First-principles data

monoclinic CrVF₄ in C2/m, #12 / r²SCAN+rVV10 / volume per atom 12.5 Å^3/atom
orthorhombic Be₂(CO₃)F₂ in Pba2, #32 / the Bethe-Salpeter equation (on r²SCAN's bands) / BSE binding energy of the lowest singlet exciton 4.463 eV / energy separation from S1 to the first bright excitonic state 2070 meV / total oscillator strength of the lowest bright exciton 4.52 per nm³ / oscillator strength of the first bright exciton along its strongest polarization direction 13.6 per nm³ / energy of the lowest singlet exciton relative to the lowest triplet 450.3 meV
FeOCl-type ZrNBr / r²SCAN+rVV10 / volume per atom 21.5 Å^3/atom [experiment: volume 21.37 Å³/atom (diffraction)]
C8H8S3 in P1 / r²SCAN+D4 / theoretical density 1.44 g/cm3 / energy above the convex hull of competing phases 156 meV/atom
orthorhombic KHgVO₄ in Cmcm, #63 / DFT-r2SCAN / calculated minimum vertical gap between the valence and conduction bands 2.86 eV
orthorhombic TlFe₂S₂ in Cmmm, #65 / r²SCAN+rVV10 / E_f -0.47 eV per atom
hexagonal HfS₂ in P6₃/mmc, #194 / r²SCAN+D4 / magnetic moment per atom 0.00 μB/atom
orthorhombic CsCr₂F₆ in P2₁2₁2₁, #19 / r²SCAN+rVV10 / theoretical density 4.29 g/cm3 / energy above the convex hull of competing phases 4 meV/atom / atomization energy per atom 4.57 eV per atom
tetragonal LiFeO₂ in P4/mmm, #123 / r²SCAN+U / volume per atom 8.6 Å^3/atom
hexagonal Y₂CBr in P6₃/mmc, #194 / DFT-r2SCAN / E_f -1.16 eV per atom
CsAgCl2 in P2/m / DFT-r2SCAN / ε∞ (r2SCAN) 2.79
maricite-type AgMnVO₄ / r²SCAN+U / calculated minimum vertical gap between the valence and conduction bands 2.37 eV
rhombohedral RhF₆ in R3̄, #148 / DFT-r2SCAN / volume per atom 13.9 Å^3/atom
Sc2CoCuSn2 in P3m1 / DFT-r2SCAN / current spin polarization along the optimal direction 0.0 % / maximum altermagnetic splitting ΔE_max 0.00 eV / average altermagnetic (AM) splitting of opposite-spin bands 0.000 eV
tetragonal EuLu₃Al₄ in I4/mmm, #139 / DFT-PBE / E_f -0.34 eV per atom
monoclinic K₂Tl₂Al₃F₁₃ in P2₁/m, #11 / r²SCAN+rVV10 / E_f -3.38 eV per atom